First-principles data

1. cubic Laves phase Al₂Lu in Fd-3m: LDA formation energy per atom -0.51 eV per atom
2. GaIn₄As₅ in Imm2, under +2.25% shear between [010] and [100]: HSE06 calculated E_g 0.44 eV; vs measured: Ga0.2In0.8As (alloy, F-43m): band gap = 0.51 eV (film, 300 K, direct, epitaxial single crystal on (100) GaAs, n = 1e17 to 1e18 cm-3, electroreflectance)
3. Ga₃VBa₂O₈ in P2₁: r²SCAN maximum site-projected spin moment 1.800 μB
4. Zn₃HgCd₂Te₆ in P3m1, P3m1 atomic arrangement with 40% mixed pairs: PBE+D3(BJ) (remark: doubtful: it includes the strain energy of another functional's geometry) energy measured from that of the P3m1 ordering with an unlike-pair fraction of 20% 0.651 meV per atom
5. wurtzite aluminum nitride, +0.75% biaxial strain parallel to (0001): GW (G₀W₀@PBEsol) calculated E_g^dir 5.764 eV; vs measured: unstrained AlN (2H, P63mc): band gap = 6.2 eV (direct)
6. Au₃Fe in Pm-3m: PBE (remark: not the ground state) volume per atom 17.1 A^3/atom
7. RbNaS in P4/nmm: HSE06+D3(BJ) calculated E_g 3.49 eV
8. Sr5Cr5Si6 in Cm, on the lattice of Sr5Mo5Si6: r²SCAN (remark: doubtful) magnetization M 0.33 μ_B/atom
9. Co₃IrSi₈ in Cmmm: SevenNet-0 (machine-learned potential) volume per atom 13.6 A^3/atom
10. Co₂RhTa in P4/mmm: SevenNet-0 (machine-learned potential) G_Hill 53.93 GPa, E_Hill 149.7 GPa, elastic constant C11 304.4 GPa, elastic constant C12 203.8 GPa, elastic constant C13 185.6 GPa, elastic constant C33 261.0 GPa
11. Ce2TiO6 in P-3m1, on the lattice of Ce2ZrO6: PBEsol calculated E_g 1.05 eV
12. CsCl-type PdMg in Pm-3m: r²SCAN (remark: doubtful) Fermi velocity averaged over the Fermi surface 6.392 10⁵ m/s
13. HfZrN2 in Fdd2: LAK density of states within about 0.4 eV of the Fermi energy 0.235 states/eV per atom
14. Mn₃Cd₂O₈ in C2/m, +1.5% biaxial strain parallel to (010): PBEsol+U magnetization M 0.69 μ_B/atom
15. MnGeO₄ in Cmmm, ε_biax = +2% in the (001) plane, all other strains zero: PBE maximum site-projected spin moment 2.620 μB, energy difference ΔE with respect to the unstrained lattice 9.353 meV per atom, average in-plane normal stress (+ tensile, − compressive) 7.862 GPa
16. hexagonal molybdenum phosphide: PBEsol unit-cell parameter a 3.209 Å, lattice parameter c 3.173 Å, ρ 7.449 g/cc, mean nearest-neighbor separation 2.439 Å, distance from phosphorus to the closest atom in its first coordination shell 2.439 Å, d_max from P to its first coordination shell 2.439 Å; vs measured: a = 3.23, c = 3.2 Å (WC type), density = 7.34 g/cm³
17. TiHfCr₂N₄ in P2/m: TPSS (remark: doubtful) magnetization M 0.51 μ_B/atom
18. PbMnO₄ in Cmmm: PBE ρ 7.485 g/cc, mean nearest-neighbor separation 1.962 Å, unit-cell parameter a 6.697 Å, lattice constant b 6.819 Å, lattice parameter c 3.169 Å, average of the 6 shortest interatomic distances from the Pb site 2.180 Å
19. LiCo2O4 in Imma: PBEsol density of states within about 0.4 eV of the Fermi energy 0.608 states/eV per atom, maximum site-projected spin moment 2.297 μB
20. SnHfP₂I₂ in Pm, -3% biaxial strain parallel to (100): r2SCAN+rVV10 density of states within about 0.2 eV of the Fermi energy 0.268 states/eV per atom
21. Sb2S3, sheet, +2.4% biaxial strain in its plane: HSE06@PBE electron affinity 4.44 eV
22. wurtzite indium nitride: PBE elastic constant C44 47.35 GPa, Poisson's ratio (Voigt–Reuss–Hill average) 0.311, theoretical Vickers hardness (H_v, empirical model) 8.084 GPa, v_L (polycrystal) 5.402 km s⁻¹, S-wave velocity of the polycrystalline material 2.827 km s⁻¹, Debye temperature derived from elastic moduli 373.9 K; vs measured: Vickers hardness = 11.2 GPa, Debye temperature = 674 K (300 K); InN (P63mc): C44 = 55 GPa (film, grazing-incidence inelastic x-ray scattering)
23. Pb6SeS5 in C2/m, +1.5% biaxial strain in the (010) plane, other dimensions held: PBE CBM effective mass 0.16 m_0
24. Ge₃Si₃N₈ in C2: LDA (remark: doubtful) hole effective mass m_h* harmonically averaged over directions 1.374 m_0